Simulation summary

Compound & Symmetry & Case & Theory & Cell volume per atom [A^3/atom] & experimental value \\
\hline
B2 MgAu & Pm-3m & -1.5% biaxial strain in the (111) plane & EAM (force field) & 18.7 & unstrained MgAu (Pm-3m): volume 17.31 Å³/atom (diffraction) \\
CuPt-ordered In2PAs & R3m & - & GFN1-xTB (tight binding) & 27.2 & - \\
PbSnSSe & Pmm2 & -2.25% biaxial strain in the (001) plane & r²SCAN & 26.9 & - \\
Na2KVF6 & Fm-3m & - & SevenNet-0 (machine-learned potential) & 17.2 & - \\
BaSrZr2O6 & I-42m & - & rigid-ion Morse (force field) & 14.5 & - \\
PtPdTe4 & P2_1/c & -2.4% uniaxial strain along [001] & DFT-LDA & 23.7 & - \\
cubic TaN & - & - & r²SCAN & 10.7 & TaN (P6/mmm): volume 11.31 Å³/atom (diffraction) \\
SnF2 & P4_12_12 & started as P41212 & GGA-PBE & 19.4 & SnF2 (P212121): volume 18.11 Å³/atom (diffraction) \\
α-cristobalite SiO2 & P41212 & - & PET-MAD-S 1.6 (machine-learned potential) & 14.4 & volume 14.27 Å³/atom (296 K, diffraction) \\
Lu2CoAl8 & P4/mmm & at 3 GPa & PET-OMat-S (machine-learned potential) & 16.9 & - \\
omega-Ti & - & +0.5% uniaxial strain along [11-20] & GFN1-xTB (tight binding) & 18.3 & unstrained Ti (P63/mmc): volume 17.66 Å³/atom (diffraction) \\
Fe5Co2In12 & P-1 & - & GGA-PBE & 18.9 & - \\
IrNiSi2 & Pmn2_1 & - & PET-OMat-S (machine-learned potential) & 13.5 & - \\
HfSSe & R3m & - & PET-OMat-S+D3(BJ) (machine-learned potential) & 22.6 & - \\
delta-Ni5Ga3 & - & - & PET-OMat-S (machine-learned potential) & 11.9 & volume 11.92 Å³/atom (diffraction) \\
tetragonal PbTiO3 & P4mm & at 7.5 GPa & GGA-PBEsol & 11.7 & PbTiO3 (P4mm) at ambient pressure: volume 12.67 Å³/atom (158 K, diffraction) \\